Calculated properties

At the the learned potential PET-MAD, at its own relaxed structure and not DFT's level, Hg2RhO2 (#164) shows a volume in a learned potential, at its own relaxed structure of 16.04 Å³ per atom, a formation energy in a learned potential, at its own relaxed structures of -0.550 eV per atom and an energy above rivals in a learned potential, at its own relaxed structures of 17 meV per atom.

According to the learned potential PET-MAD, at its own relaxed structure and not DFT's, BaPt (Pm-3m) has a volume in a learned potential, at its own relaxed structure of 28.19 Å³ per atom, a formation energy in a learned potential, at its own relaxed structures of -0.797 eV per atom and an energy above rivals in a learned potential, at its own relaxed structures of 115 meV per atom. As measured, BaPt (P63/mmc) has a volume of 30.01 Å³/atom (293 K, diffraction).

According to the learned potential PET-OMATPES, at its own relaxed structure and not DFT's, Ba5NiCuAu3 (#36) has a volume in a learned potential, at its own relaxed structure of 32.44 Å³ per atom, a formation energy in a learned potential, at its own relaxed structures of -0.510 eV per atom and an energy above rivals in a learned potential, at its own relaxed structures of 59 meV per atom.

At the the learned potential PET-MAD, at its own relaxed structure and not DFT's level, LaW4Al8 (#139) shows a volume in a learned potential, at its own relaxed structure of 17.46 Å³ per atom, a formation energy in a learned potential, at its own relaxed structures of -0.176 eV per atom and an energy above rivals in a learned potential, at its own relaxed structures of 86 meV per atom.